Relaxed structures from a DFT study of interstitial Mn in BN (F-43m)

They can include metastable forms and reference structures, such as a clean host or a free molecule. Learned potentials proposed many of the starting structures, and made any amorphous part.

A periodic cell (B64MnN64, charge +2, net moment 1 μB), relaxed in r2SCAN with forces of up to 0.15 eV/Å left:
129
Lattice="-7.2194 0 7.2194 0 7.2194 7.2194 -7.2194 7.2194 0" pbc="T T T"
B -3.608 1.806 1.806
B -0.031 1.776 1.776
B -5.409 3.616 1.81
B -1.817 3.601 1.8
B -7.22 5.418 1.806
B -3.605 5.42 1.818
B -5.425 7.209 1.8
N -2.713 2.705 2.704
N -4.51 4.516 2.708
N -6.321 6.314 2.703
N -8.134 8.111 2.699
B -5.409 1.81 3.617
B -1.817 1.799 3.602
B -7.216 3.617 3.617
B -3.613 3.61 3.61
B -0.078 3.554 3.553
B -9.003 5.445 3.624
B -5.416 5.413 3.611
B -1.816 5.414 3.612
B -10.8 7.242 3.624
B -7.226 7.209 3.602
B -3.612 7.21 3.613
B -5.472 8.947 3.552
N -4.509 2.71 4.515
N -6.316 4.516 4.515
N -2.708 4.512 4.511
N -8.105 6.34 4.521
N -4.513 6.318 4.511
N -9.905 8.14 4.521
N -6.333 8.107 4.502
N -8.138 9.912 4.502
B -5.639 10.605 5.322
B -7.22 1.805 5.42
B -3.605 1.817 5.421
B -9.002 3.623 5.446
B -5.415 3.611 5.414
B -1.815 3.612 5.414
B -7.208 5.421 5.421
B -3.612 5.414 5.414
B -0.038 5.433 5.434
B -12.622 7.243 5.446
B -5.414 7.21 5.414
B -1.808 7.217 5.421
B -8.976 7.269 5.432
B -7.251 8.994 5.406
B -3.593 8.988 5.434
B -10.631 5.611 5.615
N -6.321 2.705 6.312
N -8.104 4.523 6.339
N -4.513 4.513 6.316
N -6.311 6.323 6.322
N -2.71 6.316 6.316
N -11.722 8.141 6.339
N -8.101 8.144 6.333
N -4.513 8.12 6.317
N -9.922 9.935 6.321
N -6.343 9.902 6.337
N -8.125 11.731 6.317
N -9.816 6.43 6.428
B -5.425 1.799 7.21
B -10.8 3.624 7.243
B -7.226 3.602 7.21
B -3.612 3.612 7.211
B -12.621 5.445 7.243
B -5.414 5.414 7.211
B -1.807 5.42 7.218
B -7.198 7.23 7.231
B -3.606 7.218 7.219
B -0.007 7.215 7.215
B -9.015 9.048 7.23
B -5.397 9.017 7.237
B -1.811 9.018 7.216
B -7.228 10.848 7.238
B -8.976 5.431 7.27
B -10.814 7.269 7.27
N -8.134 2.7 8.109
N -9.904 4.522 8.139
N -6.332 4.504 8.106
N -11.722 6.341 8.139
N -8.101 6.335 8.143
N -4.513 6.318 8.119
N -13.546 8.11 8.109
N -9.911 8.145 8.143
N -6.303 8.132 8.13
N -2.713 8.118 8.117
N -11.741 9.912 8.106
N -8.114 9.942 8.131
N -4.509 9.936 8.118
N -9.926 11.733 8.118
N -6.309 11.736 8.118
N -8.126 13.533 8.117
B -5.472 3.553 8.948
B -7.251 5.406 8.995
B -3.593 5.432 8.989
B -9.015 7.23 9.048
B -5.397 7.238 9.017
B -1.81 7.215 9.019
B -10.84 8.995 8.995
B -7.207 9.038 9.038
B -9.008 10.848 9.017
N -11.774 11.691 9.822
N -8.138 4.504 9.91
N -9.922 6.323 9.933
N -6.343 6.338 9.9
N -11.741 8.107 9.911
N -8.113 8.132 9.94
N -4.509 8.12 9.934
N -13.569 9.896 9.894
N -9.907 9.902 9.901
N -6.311 9.934 9.932
N -8.126 11.736 9.934
N -9.937 13.528 9.934
B -5.634 5.329 10.61
B -10.915 10.612 10.611
B -7.229 7.238 10.849
B -9.007 9.016 10.85
N -8.125 6.318 11.73
N -9.926 8.12 11.731
N -6.31 8.12 11.735
N -11.776 9.822 11.688
N -8.125 9.935 11.736
N -13.642 11.689 11.688
Mn -11.7 11.765 11.767
N -9.827 11.851 11.852
N -11.615 13.637 11.851
N -8.127 8.118 13.531
N -9.936 9.935 13.527
N -13.528 13.527 13.526
N -11.612 11.852 13.637

A periodic cell (B64MnN64, charge -1), relaxed in r2SCAN with forces of up to 0.27 eV/Å left:
129
Lattice="-7.2194 0 7.2194 0 7.2194 7.2194 -7.2194 7.2194 0" pbc="T T T"
B -3.623 1.837 1.798
B -5.43 7.218 1.81
N -2.755 2.819 2.596
N -4.595 4.563 2.652
N -6.336 6.314 2.704
N -8.093 8.087 2.665
B -3.558 3.882 3.376
B -5.433 1.8 3.639
B -5.447 5.433 3.613
B -10.82 7.215 3.608
B -7.198 7.19 3.615
B -3.627 7.224 3.598
B -8.864 8.84 3.647
N -2.801 4.672 4.364
Mn -2.709 2.792 4.55
N -6.335 4.515 4.514
N -8.114 6.299 4.511
N -4.543 6.334 4.509
N -9.854 8.029 4.482
N -6.288 8.103 4.503
N -7.981 9.871 4.456
N -4.643 2.639 4.629
B -5.456 3.617 5.438
B -10.831 5.426 5.418
B -7.223 5.413 5.418
B -3.629 5.424 5.38
B -9.012 7.199 5.439
B -5.414 7.215 5.413
B -1.817 7.216 5.406
B -7.157 8.985 5.433
B -3.613 9.023 5.41
B -3.86 1.815 5.647
B -8.565 10.508 5.766
N -6.36 2.708 6.339
N -8.132 4.516 6.314
N -4.538 4.527 6.314
N -9.933 6.321 6.32
N -6.321 6.32 6.319
N -2.717 6.311 6.304
N -8.086 8.093 6.291
N -4.509 8.118 6.316
N -6.268 9.922 6.323
N -8.063 11.773 6.339
N -11.821 8.039 6.375
N -10.171 9.85 6.446
B -8.773 9.354 6.902
B -10.836 3.623 7.214
B -7.236 3.616 7.223
B -9.031 5.436 7.211
B -5.426 5.424 7.216
B -1.819 5.4 7.203
B -7.233 7.223 7.226
B -3.613 7.216 7.215
B -0.022 7.211 7.215
B -5.405 9.026 7.223
B -1.817 9.028 7.22
B -7.191 10.838 7.249
B -5.425 12.634 7.219
B -5.467 1.799 7.26
B -3.676 3.617 7.254
B -10.834 7.223 7.268
N -8.13 2.715 8.115
N -9.933 4.544 8.094
N -6.33 4.522 8.12
N -11.766 6.309 8.116
N -8.132 6.329 8.117
N -4.517 6.324 8.122
N -13.567 8.113 8.13
N -6.317 8.128 8.125
N -2.715 8.126 8.122
N -4.524 9.934 8.112
N -9.94 11.727 8.116
N -6.309 11.742 8.125
N -8.139 13.526 8.111
N -10.01 8.062 8.179
N -11.784 9.93 8.151
N -8.089 9.96 8.155
B -7.221 1.811 9.013
B -9.019 3.642 8.991
B -5.428 3.611 9.028
B -7.229 5.433 9.017
B -3.615 5.411 9.018
B -10.846 5.463 8.989
B -5.416 7.233 9.03
B -1.817 7.2 9.006
B -9.072 7.256 8.997
B -10.832 8.993 9.006
B -7.235 9.029 9.03
B -9.03 10.817 9.02
B -5.441 10.833 9.013
B -7.233 12.627 9.021
N -8.12 4.525 9.914
N -9.936 6.34 9.907
N -6.32 6.329 9.923
N -11.76 8.122 9.934
N -8.134 8.13 9.921
N -4.502 8.142 9.94
N -13.536 9.93 9.912
N -9.937 9.923 9.92
N -6.32 9.928 9.936
N -11.738 11.736 9.924
N -8.132 11.731 9.925
N -9.932 13.526 9.914
B -7.197 3.619 10.798
B -5.416 5.424 10.825
B -9.03 5.456 10.81
B -7.238 7.227 10.824
B -12.632 9.019 10.823
B -9.035 9.025 10.818
B -10.831 10.826 10.819
B -7.228 10.829 10.829
B -9.026 12.628 10.828
N -8.127 6.329 11.72
N -9.938 8.122 11.725
N -6.347 8.109 11.734
N -11.731 9.927 11.724
N -8.133 9.929 11.73
N -13.533 11.738 11.72
N -9.933 11.734 11.728
N -11.736 13.54 11.729
B -7.227 5.426 12.621
B -5.452 7.193 12.641
B -7.242 9.021 12.639
B -12.624 10.83 12.631
B -9.032 10.833 12.632
N -8.142 8.119 13.537
N -9.936 9.931 13.533
N -11.735 11.738 13.528
N -13.559 13.526 13.531

A periodic cell (B64MnN64, charge -1), relaxed in r2SCAN with forces of up to 0.32 eV/Å left:
129
Lattice="-7.2194 0 7.2194 0 7.2194 7.2194 -7.2194 7.2194 0" pbc="T T T"
B -1.795 0.023 1.8
B -3.604 1.835 1.809
B -5.409 3.627 1.805
B -7.217 5.428 1.798
N -2.698 2.73 2.704
N -4.508 4.53 2.703
N -6.322 6.337 2.692
N -8.113 8.152 2.701
B -3.597 0.034 3.624
B -5.398 1.827 3.618
B -1.796 1.828 3.609
B -7.207 3.631 3.609
B -3.606 3.623 3.61
B -9.02 5.428 3.596
B -5.427 5.438 3.592
B -7.218 7.244 3.598
N -4.502 2.721 4.508
N -6.339 4.53 4.474
N -2.709 4.528 4.503
N -8.123 6.335 4.492
N -4.526 6.373 4.461
N -9.918 8.134 4.501
N -6.317 8.156 4.495
N -8.114 9.952 4.506
B -3.661 5.44 5.32
B -5.404 0.012 5.413
B -7.197 1.828 5.419
B -9.01 3.627 5.406
B -5.422 3.637 5.394
B -1.813 3.626 5.431
B -10.818 5.43 5.407
B -7.224 5.44 5.388
B -9.013 7.232 5.403
B -5.42 7.257 5.394
B -10.813 9.016 5.399
B -7.215 9.046 5.407
N -4.697 4.66 6.116
N -2.683 6.452 6.228
N -6.306 2.721 6.314
N -8.112 4.531 6.306
N -9.916 6.331 6.309
N -6.351 6.376 6.288
N -11.725 8.122 6.309
N -8.102 8.122 6.304
N -4.516 8.167 6.298
N -9.882 9.83 6.267
N -6.312 9.953 6.306
N -8.101 11.769 6.307
B -1.697 5.605 7.139
B -7.193 0.035 7.22
B -9.006 1.833 7.215
B -10.82 3.628 7.214
B -7.204 3.625 7.21
B -12.627 5.431 7.217
B -9.01 5.432 7.212
B -5.493 5.439 7.152
B -10.818 7.229 7.218
B -7.216 7.243 7.205
B -3.598 7.312 7.222
B -12.635 9.019 7.223
B -8.985 8.998 7.212
B -5.416 9.051 7.212
B -7.215 10.843 7.226
Mn -3.407 5.087 7.405
B -10.65 10.479 7.385
N -8.11 2.733 8.116
N -9.917 4.532 8.113
N -6.309 4.53 8.105
N -11.724 6.33 8.119
N -8.107 6.33 8.115
N -4.585 6.455 8.134
N -13.531 8.136 8.115
N -9.906 8.11 8.126
N -6.31 8.144 8.117
N -2.693 8.163 8.123
N -8.031 9.865 8.135
N -4.507 9.95 8.114
N -6.31 11.748 8.116
N -8.075 13.592 8.122
N -11.763 9.831 8.154
N -9.797 11.176 8.233
B -7.208 1.828 9.018
B -9.016 3.63 9.02
B -5.386 3.625 9.004
B -10.821 5.429 9.024
B -7.205 5.429 9.019
B -12.633 7.233 9.021
B -9.007 7.222 9.029
B -5.436 7.27 9.025
B -7.176 9.01 9.027
B -3.676 5.603 9.115
B -10.822 8.997 9.051
B -8.902 10.688 9.133
N -8.113 4.529 9.919
N -9.918 6.329 9.925
N -6.311 6.335 9.926
N -11.73 8.12 9.932
N -8.101 8.12 9.934
N -4.505 8.155 9.933
N -6.298 9.938 9.93
N -13.53 9.952 9.919
N -8.1 11.733 9.933
N -11.727 11.768 9.932
N -9.901 9.866 10.002
N -9.913 13.594 9.956
B -7.209 3.631 10.826
B -9.015 5.428 10.828
B -5.409 5.426 10.832
B -10.829 7.243 10.82
B -7.204 7.226 10.829
B -12.628 9.048 10.819
B -10.809 10.844 10.822
B -9.008 9.012 10.86
N -8.108 6.336 11.72
N -9.917 8.143 11.724
N -6.305 8.135 11.73
N -8.103 9.938 11.736
N -11.725 9.951 11.721
N -9.915 11.748 11.723
N -13.526 11.752 11.727
N -11.722 13.553 11.731
B -7.204 5.427 12.624
B -9.011 7.268 12.601
B -10.822 9.052 12.621
B -12.627 10.848 12.626
N -8.101 8.156 13.528
N -9.916 9.949 13.527
N -11.723 11.749 13.53
N -13.525 13.553 13.53

A periodic cell (B64MnN64, charge -1), relaxed in r2SCAN with forces of up to 0.25 eV/Å left:
129
Lattice="-7.2194 0 7.2194 0 7.2194 7.2194 -7.2194 7.2194 0" pbc="T T T"
B -1.814 1.806 0.008
B -1.808 0.018 1.799
B -1.816 3.611 1.813
B -3.61 5.4 1.802
B -5.413 7.214 1.801
N -2.715 2.712 2.704
N -4.517 4.508 2.703
N -6.318 6.32 2.706
N -8.119 8.131 2.706
B -3.609 0.04 3.591
B -1.819 1.81 3.605
B -3.616 3.608 3.6
B -8.998 5.425 3.579
B -5.412 5.41 3.602
B -1.808 5.411 3.612
B -7.215 7.226 3.608
B -3.604 7.212 3.609
B -7.236 10.82 3.639
N -4.517 2.706 4.508
N -6.312 4.511 4.506
N -2.714 4.511 4.513
N -8.114 6.322 4.503
N -4.513 6.318 4.509
N -9.925 8.131 4.503
N -6.318 8.125 4.512
N -8.147 9.909 4.517
B -7.214 1.799 5.415
B -3.617 1.798 5.408
B -8.96 3.568 5.436
B -5.413 3.607 5.412
B -1.821 3.606 5.421
B -7.204 5.414 5.413
B -3.612 5.417 5.414
B -0.039 5.421 5.441
B -9.027 7.228 5.405
B -5.412 7.229 5.419
B -1.804 7.215 5.419
B -7.25 8.997 5.425
B -3.593 9.002 5.437
B -5.666 10.848 5.651
B -10.367 5.09 5.763
N -6.308 2.702 6.317
N -8.068 4.507 6.325
N -4.514 4.514 6.315
N -6.315 6.324 6.311
N -2.713 6.32 6.317
N -9.866 6.354 6.338
N -11.735 8.113 6.307
N -8.139 8.11 6.313
N -4.515 8.124 6.322
N -9.94 9.922 6.318
N -8.16 11.73 6.343
N -6.399 9.845 6.376
B -10.578 3.931 6.909
B -7.227 0.009 7.218
B -7.204 3.609 7.224
B -3.615 3.61 7.221
B -8.992 5.421 7.248
B -5.416 5.425 7.214
B -1.817 5.42 7.226
B -10.836 7.202 7.205
B -7.226 7.218 7.222
B -3.613 7.239 7.213
B -12.633 9.017 7.217
B -9.041 9.012 7.217
B -5.414 9.027 7.268
B -7.267 10.819 7.263
B -5.477 12.642 7.257
N -8.117 2.712 8.126
N -6.322 4.518 8.114
N -11.74 6.311 8.118
N -8.109 6.323 8.126
N -4.514 6.344 8.098
N -13.536 8.126 8.124
N -9.938 8.108 8.113
N -6.345 8.113 8.117
N -2.713 8.131 8.119
N -11.733 9.927 8.122
N -8.149 9.915 8.132
N -9.929 11.736 8.117
N -8.129 13.545 8.123
N -9.889 4.543 8.156
N -4.587 9.869 8.177
N -6.366 11.732 8.155
B -7.217 1.816 9.03
B -5.425 3.634 9.018
B -7.239 5.416 9.015
B -3.594 5.446 8.992
B -9.031 7.209 9.022
B -5.426 7.265 8.99
B -10.834 9.003 9.007
B -7.229 9.02 9.031
B -3.651 9.058 8.998
B -9.021 10.831 9.016
B -5.412 10.796 9.009
B -7.229 12.633 9.033
N -11.769 11.832 9.815
N -8.12 4.512 9.936
N -9.93 6.313 9.926
N -6.387 6.361 9.874
N -11.73 8.108 9.915
N -8.134 8.114 9.924
N -4.516 8.143 9.908
N -13.525 9.943 9.942
N -9.895 9.891 9.887
N -6.339 9.924 9.935
N -8.118 11.732 9.916
N -9.919 13.55 9.916
B -5.351 5.681 10.601
B -7.244 7.232 10.831
B -12.62 9.017 10.827
B -8.998 8.994 10.833
B -5.425 9.027 10.82
B -7.213 10.82 10.826
B -10.675 10.651 10.86
N -11.82 13.696 11.588
N -8.134 6.319 11.733
N -9.912 8.102 11.731
N -6.343 8.136 11.728
N -11.652 9.83 11.695
N -8.091 9.905 11.724
N -9.781 11.676 11.677
Mn -11.73 11.815 11.774
N -13.669 11.66 11.851
B -5.432 7.229 12.604
N -8.123 8.123 13.539
N -9.887 9.893 13.512
N -13.559 13.55 13.537
N -11.972 11.654 13.671

A periodic cell (B64MnN64, charge -1), relaxed in r2SCAN with forces of up to 0.24 eV/Å left:
129
Lattice="-7.2194 0 7.2194 0 7.2194 7.2194 -7.2194 7.2194 0" pbc="T T T"
B -1.808 3.601 1.796
B -3.611 5.405 1.798
B -5.412 7.206 1.797
B -7.221 9.013 1.798
N -2.711 2.697 2.692
N -4.514 4.499 2.69
N -6.313 6.302 2.692
N -8.123 8.109 2.695
B -5.406 1.801 3.629
B -1.815 1.793 3.592
B -3.613 3.6 3.596
B -9.03 5.438 3.635
B -5.41 5.4 3.598
B -7.218 7.199 3.593
B -3.606 7.204 3.598
B -7.218 3.632 3.651
N -4.508 2.698 4.507
N -6.309 4.515 4.522
N -2.708 4.503 4.489
N -8.125 6.307 4.501
N -4.502 6.296 4.491
N -9.939 8.109 4.488
N -6.303 8.096 4.473
N -8.129 9.922 4.48
B -7.223 9.016 5.33
B -3.629 1.8 5.391
B -5.409 3.601 5.413
B -1.807 3.6 5.401
B -7.213 5.398 5.401
B -3.602 5.396 5.403
B -9.028 7.183 5.38
B -5.4 7.193 5.389
B -1.807 7.202 5.412
B -3.604 9.006 5.402
N -8.132 8.036 6.189
N -6.242 9.925 6.19
N -6.316 2.7 6.315
N -8.123 4.506 6.315
N -4.501 4.494 6.308
N -9.934 6.303 6.308
N -6.296 6.258 6.267
N -2.699 6.294 6.308
N -11.737 8.113 6.309
N -4.464 8.087 6.266
N -9.966 9.923 6.268
N -8.13 11.759 6.268
B -9.123 8.943 7.041
B -7.151 10.916 7.043
B -7.219 3.603 7.215
B -9.025 5.41 7.215
B -5.394 5.391 7.207
B -7.153 7.118 7.202
B -10.838 7.205 7.218
B -3.597 7.186 7.207
B -5.324 8.946 7.2
B -12.632 9.016 7.215
B -1.809 9.012 7.215
B -10.822 10.816 7.218
B -3.616 10.818 7.215
B -9.022 12.615 7.219
B -7.222 14.426 7.216
Mn -7.41 9.203 7.566
N -6.127 7.919 7.976
N -8.123 2.697 8.113
N -9.928 4.502 8.114
N -6.313 4.502 8.113
N -11.733 6.306 8.113
N -8.11 6.305 8.112
N -4.481 6.273 8.117
N -13.537 8.112 8.115
N -9.94 8.106 8.097
N -2.709 8.106 8.112
N -11.731 9.92 8.115
N -4.511 9.903 8.112
N -9.94 11.733 8.13
N -6.312 11.733 8.097
N -8.126 13.526 8.115
N -8.242 10.036 8.695
B -7.215 5.41 9.021
B -3.613 5.407 9.015
B -9.005 7.231 9.018
B -5.401 7.194 9.005
B -10.83 9.025 9.022
B -3.616 9.008 9.02
B -12.632 10.824 9.02
B -5.436 10.799 9.018
B -7.232 12.623 9.021
B -9.031 14.426 9.02
B -9.138 10.932 9.177
B -7.396 9.19 9.396
N -8.122 4.504 9.912
N -9.924 6.308 9.909
N -6.32 6.309 9.922
N -11.729 8.107 9.912
N -4.517 8.114 9.921
N -13.536 9.917 9.913
N -11.742 11.73 9.925
N -9.936 13.535 9.926
N -8.161 8.069 10.037
N -10.01 9.932 9.997
N -6.275 9.955 10.037
N -8.139 11.804 9.996
B -7.219 3.607 10.812
B -9.025 5.408 10.815
B -5.423 5.416 10.818
B -7.228 7.199 10.848
B -3.623 7.218 10.817
B -12.626 9.012 10.812
B -9.058 9.011 10.87
B -10.865 10.823 10.854
N -8.123 6.301 11.728
N -9.94 8.104 11.741
N -6.318 8.111 11.742
N -11.732 9.918 11.721
N -13.535 11.732 11.708
N -9.941 11.734 11.742
N -11.737 13.531 11.725
N -8.134 9.927 11.754
B -7.225 5.422 12.611
B -7.224 9.017 12.638
B -12.608 10.821 12.599
B -9.034 10.828 12.642
B -10.837 12.629 12.638
B -12.636 14.431 12.633
N -8.125 8.109 13.534
N -9.931 9.916 13.534
N -11.73 11.727 13.529
N -13.54 13.532 13.528
B -12.632 12.632 14.437

A periodic cell (B64MnN64, charge -1), relaxed in r2SCAN with forces of up to 0.32 eV/Å left:
129
Lattice="-7.2194 0 7.2194 0 7.2194 7.2194 -7.2194 7.2194 0" pbc="T T T"
B -0.122 0.128 0.123
B -5.706 5.572 0.221
B -1.836 0.019 1.838
B -3.617 1.832 1.795
B -7.267 5.419 1.848
B -3.629 5.419 1.799
B -5.431 7.24 1.822
N -2.707 2.729 2.705
N -4.518 4.517 2.708
N -6.332 6.326 2.722
N -8.127 8.146 2.719
B -3.557 0.015 3.558
B -5.408 1.812 3.597
B -1.794 1.832 3.619
B -3.608 3.62 3.61
B -5.419 5.419 3.611
B -1.796 5.418 3.63
B -7.225 7.232 3.615
N -4.508 2.714 4.506
N -6.316 4.509 4.509
N -2.708 4.518 4.518
N -8.117 6.319 4.506
N -4.511 6.318 4.511
N -9.901 8.145 4.499
N -6.313 8.124 4.508
N -8.112 9.945 4.513
B -5.261 0.049 5.266
B -7.209 1.791 5.423
B -5.412 3.606 5.413
B -10.707 5.374 5.371
B -7.217 5.414 5.411
B -3.61 5.418 5.421
B -9.015 7.228 5.407
B -5.412 7.223 5.412
B -1.82 7.24 5.432
B -10.814 9.032 5.409
B -7.214 9.034 5.41
B -9.03 10.828 5.427
B -0.222 5.568 5.711
N -6.314 2.704 6.312
N -8.115 4.509 6.308
N -4.51 4.509 6.315
N -9.906 6.313 6.303
N -6.312 6.317 6.311
N -2.722 6.326 6.331
N -11.712 8.127 6.296
N -8.113 8.124 6.309
N -4.508 8.124 6.311
N -9.925 9.919 6.314
N -6.301 9.928 6.3
N -8.204 11.7 6.379
B -9.041 1.833 7.219
B -5.421 1.792 7.21
B -10.804 3.612 7.198
B -7.218 3.609 7.219
B -9.018 5.416 7.215
B -5.41 5.414 7.218
B -10.856 7.194 7.198
B -7.213 7.222 7.214
B -3.614 7.232 7.226
B -9.024 9.011 7.217
B -5.409 9.034 7.215
B -10.826 10.817 7.216
B -7.224 10.83 7.225
B -9.066 12.638 7.269
N -8.129 2.729 8.127
N -9.927 4.526 8.117
N -6.309 4.508 8.114
N -11.773 6.34 8.15
N -8.113 6.316 8.112
N -4.507 6.319 8.115
N -9.928 8.099 8.108
N -6.309 8.124 8.112
N -2.72 8.146 8.126
N -11.723 9.906 8.102
N -8.12 9.903 8.12
N -4.515 9.946 8.111
N -9.935 11.718 8.127
N -13.559 8.175 8.161
N -6.378 11.703 8.202
N -8.212 13.57 8.211
B -7.219 1.832 9.041
B -9.027 3.634 9.027
B -7.214 5.416 9.019
B -9.02 7.208 9.021
B -5.406 7.229 9.015
B -10.821 9.002 9.009
B -7.216 9.01 9.025
B -12.616 10.808 9.001
B -9.017 10.811 9.019
B -5.426 10.83 9.032
B -10.807 12.629 9.008
N -8.118 4.525 9.925
N -9.925 6.314 9.925
N -6.305 6.314 9.903
N -11.726 8.112 9.918
N -8.109 8.099 9.928
N -4.499 8.145 9.9
N -13.528 9.909 9.902
N -9.905 9.897 9.905
N -6.314 9.918 9.924
N -11.672 11.705 9.86
N -8.127 11.718 9.934
N -9.91 13.544 9.909
B -5.367 5.379 10.705
B -7.196 3.613 10.804
B -10.824 7.214 10.824
B -12.621 9.003 10.803
B -9.007 9.002 10.822
B -10.791 10.804 10.792
B -7.215 10.817 10.828
B -9.007 12.628 10.809
B -7.197 7.194 10.857
N -13.39 11.588 11.506
N -11.589 13.57 11.58
N -9.92 8.111 11.725
N -6.296 8.126 11.714
N -11.679 9.851 11.678
N -8.102 9.905 11.723
N -9.861 11.705 11.671
N -8.149 6.339 11.773
B -10.802 9.003 12.621
B -12.562 10.695 12.564
B -8.999 10.809 12.618
Mn -12.818 12.695 12.815
N -11.513 11.583 13.385
N -9.904 9.911 13.528
N -8.164 8.174 13.56
N -13.877 13.594 13.879
